1. VS2 [P-3m1], sheet, 2 layers: PBE+D3(BJ) WF 5.5 eV
2. D023 ZrAl3 [I4/mmm], (100) surface, 10.0 Å film: PBEsol density of states within about 0.2 eV of the Fermi energy 0.431 states/eV per atom
3. tetragonal hafnium oxide, (100) facet, 19.7 Å film: PET-MAD-S 1.6+D3(BJ) (machine-learned potential) surface formation energy 1.7 J/m^2
4. rhombohedral Si2CGe [R3m], neutral missing Ge atom, 28-atom cell: r²SCAN density of states within about 0.4 eV of the Fermi energy 0.115 states/eV per atom
5. tetragonal CsLiTeO4 [I-4], (100) facet, 12.1 Å film: PBE surface formation energy 0.2 J/m^2
6. Ta2O5, (010) film, about 13 Å thick, with S for the outermost O: PBE WF 4.5 eV
7. tetragonal PtPd2NiSi4 [P4mm], under -2.4% of biaxial strain in the (001) plane: LDA density of states within about 0.4 eV of the Fermi energy 0.255 states/eV per atom
8. trigonal ordered Sn0.5Ge0.5 [P-3m1], (10-10) facet, 3.7 Å film, hydrogen-capped: r²SCAN γ (relative to bulk and molecular H2) 0.279 J/m^2
9. hexagonal MoAl5 [P6322], neutral missing Mo atom, 48-atom cell, Al-rich: rev-vdW-DF2 (remark: doubtful: it includes the strain energy of another functional's geometry) formation energy E_f 1.5 eV
10. wolframite-type MnMoO4 [P2/c], In substituting for Mn, 1 in 4: PBE (remark: not the ground state) M_tot per cell 14.01 μB, highest spin magnetic moment among all atomic sites 4.175 μB
11. monoclinic germanium phosphide (GeP) [C2/m], sheet, 2 layers: PBE+D3(BJ) average nearest-neighbor distance ⟨dNN⟩ 2.360 Å, thickness between the outermost atoms 10.96 Å, average spacing between neighboring layers 6.029 Å
12. diaspore-type HGaO2, (010) facet, 7.4 Å film: LDA EA 4.5 eV
13. trigonal In2AlP2As [P3m1], neutral missing As atom, 24-atom cell: HSE06 computed maximum bandgap in the neighbourhood of the Fermi energy 0.426 eV, computed energy gap between occupied and unoccupied states 0.000 eV
14. rhombohedral ordered Sc0.5In0.5N [R-3m]: PET-OMat-S (machine-learned potential) lowest Γ-point phonon frequency excluding acoustic modes (imaginary reported as negative) 131.5 cm⁻¹
15. tetragonal ordered Al0.5Ga0.5P [P-4m2]: AM05 maximum zone-centre vibrational frequency of the computational cell 440.6 cm⁻¹, mixing enthalpy with respect to F-43m AlP and F-43m GaP 3.748 meV/atom
16. 1T-platinum diselenide [P-3m1], sheet, 3 layers: rVV10 VBM depth below vacuum 5.0 eV
17. rhombohedral TiBi2AlO6 [R-3], (11-20) facet, 5.5 Å film: r²SCAN (remark: doubtful: the gap is so narrow that the bands may be crossed or inverted) computed E_gap 0.1 eV
18. Rh3Te4 [C2/m]: PBEsol density of states within about 0.4 eV of the Fermi energy 0.570 states/eV per atom
19. rhombohedral BiSbI6 [R3]: PBE+D3(BJ) volume per atom 41 Å3/atom
20. rock-salt YBi [Fm-3m], (001) surface, 9.5 Å film: PBE density of states within about 0.2 eV of the Fermi energy 0.136 states/eV per atom
21. rhombohedral bismuth telluride (Bi2Te3) [R-3m], sheet, 1 layer: LDA computed Eg^dir 1.182 eV; vs observed: bulk Bi2Te3 (R-3m): smallest direct gap 0.18 eV
22. rhombohedral ordered SnSe0.5Te0.5 [R-3m]: PBEsol volume per atom 28 Å3/atom
23. orthorhombic ordered In0.2Ga0.6Al0.2As [Imm2]: PBEsol unit-cell parameter a 4.067 Å, length of lattice vector b 4.067 Å, lattice parameter c 28.76 Å, mass density 5.065 g/cc, average nearest-neighbor distance ⟨dNN⟩ 2.476 Å, minimum distance between any two atoms 2.458 Å
24. orthorhombic platinum silicide [Pnma], Sb dopant on a Si site, 12.5% Sb: PBE density of states within about 0.4 eV of the Fermi energy 0.302 states/eV per atom
25. monoclinic Hf3TiAuZn [Cm]: PBEsol formation energy per atom -0.3 eV/atom
26. ScBiSb2Se6, Cd dopant on a Sc site in a sheet, 1 in 4: r²SCAN unit-cell parameter a 4.040 Å, length of lattice vector b 7.057 Å, thickness between the outermost atoms 7.030 Å, average bond length at the dopant site (6 nearest neighbors) 3.128 Å, relative variation of the area per atom -0.014 %
27. triclinic ordered Sr0.5Ca0.5MgO4 [P-1]: PBE (remark: doubtful: it includes the strain energy of another functional's geometry) formation energy per atom -1.7 eV/atom
28. monoclinic NbSnSeS3 [Pm], sheet, 2 layers: LDA total DOS at the Fermi energy 0.457 states/eV per atom
29. germanium telluride (GeTe), (11-20) film, about 13 Å thick, with Sn for the outermost Ge: r²SCAN VBM depth below vacuum 4.2 eV
30. tetragonal HfTaC2 [P4/mmm], (110) facet, 6.8 Å film: LDA WF 3.7 eV
31. L11 PtCo [R-3m]: PBE volume per atom 14 Å3/atom; vs observed: PtCo (P4/mmm): volume 13.34 Å³/atom (diffraction)
32. rhombohedral ordered Mg0.2Cd0.2Zn0.6Se [R3m]: PBEsol formation energy per atom -0.7 eV/atom